| crystal | space group | system | measured | theory | remark | result |
|---|---|---|---|---|---|---|
| Mg3MoP4 | Pmn21 | - | - | PBEsol | - | calculated energy gap 0.7 eV |
| InGaB2N4 | I-42m | at 1.5 GPa | - | PBEsol | - | lowest Γ-point phonon frequency excluding acoustic modes (imaginary reported as negative) 206.1 1/cm; Tr(κ_L)/3 at 300 K 40.06 W/(m·K); lattice thermal conductivity perpendicular to the c axis at 300 K 40.53 W/(m·K); c-axis phonon thermal conductivity κ_ph at T = 300 K 39.11 W/(m·K); orientation-averaged phonon thermal conductivity at 300 K for isotopically pure material 40.83 W/(m·K) |
| HfPtPd2 | P4/mmm | - | - | r2SCAN | - | mean atomic volume 16 Å³ per atom |
| Ca2SnO4 | Pbam | at 12 GPa | Ca2SnO4 (Pbam) at ambient pressure: volume = 13.02 Å³/atom (diffraction) | PET-OMat-S+D3(BJ) (machine-learned potential) | - | mean atomic volume 12 Å³ per atom |
| AlB2N3 | I-4m2 | (001) in-plane biaxial strain of +0.5% | - | LDA | - | calculated smallest direct gap 3.525 eV |
| WN | P63mc | - | WN (P-6m2): volume = 10.23 Å³/atom (diffraction) | optB86b-vdW | - | mean atomic volume 12 Å³ per atom |
| Ca4SOF4 | C2/m | - | - | r2SCAN | doubtful | orientationally averaged effective hole mass (harmonic average) 1.316 m_e |
| VPd2Ni | P4/mmm | - | - | r2SCAN | - | mean atomic volume 13 Å³ per atom |